DFT results

compound & space group & theory & cell volume per atom [Å^3/atom] & lab value \\
\hline
β-elemental tin & I41/amd & r²SCAN & 27.6 & volume 27.05 Å³/atom (diffraction) \\